Computed values

Ti$_{4}$Si$_{3}$Pd in P4/mmm by r2SCAN+SOC => DOS within ~0.2 eV of E$_{F}$ 0.647 states/eV per atom
GaSbSeTe$_{2}$ in C2/m by r2SCAN+D3(BJ) (remark: doubtful: the gap is so narrow that the bands may be crossed or inverted) => calculated lowest direct band-gap energy E$_{dir}$ 0.533 eV
GaAlY$_{6}$CN in F-43m by HSE06 => mean atomic volume 22.2 Å³ per atom
B1 CdO by PBEsol+D3(BJ) => DOS within ~0.2 eV of E$_{F}$ 0.220 states/eV per atom, ⟨v$_{F}$⟩ 2.417 10⁵ m/s
Li2O in Fm-3m, +3% uniaxial strain along [001] by PBEsol+D3(BJ) => mean atomic volume 8.0 Å³ per atom [experiment: unstrained Li2O (Fm-3m): volume = 8.26 Å³/atom (diffraction)]
HfY$_{2}$MgO$_{6}$ in R-3 by HSE06 => calculated energy gap 6.25 eV
Cu$_{2}$PtNiSr$_{4}$P$_{4}$ in Imm2, (001) biaxial strain, ε$_{∥}$ = +2%, ε$_{⊥}$ = 0 by r2SCAN => calculated energy gap 0.00 eV
CdTiSO6 in P312 by B3LYP (remark: without LO-TO splitting) => ω$_{max}$(Γ) 763 cm^-1
ZnBe$_{5}$O$_{6}$ in P31m by PET-OMat-S (machine-learned potential) => mean atomic volume 7.8 Å³ per atom
GeBi$_{2}$Te$_{4}$ in R-3m, +0.75% axial strain in the [1-100] direction by r2SCAN+rVV10 => strain energy E$_{s}$ 0.331 meV per atom, uniaxial stress (+ tensile, − compressive) 0.440 GPa
MnSi$_{2}$ in P6$_{4}$22 by PET-OMat-S (machine-learned potential) => min. optical phonon freq. at Γ (imag. as negative) 59.11 cm^-1
TaGe in Fm-3m by HSE06 => mean atomic volume 17.8 Å³ per atom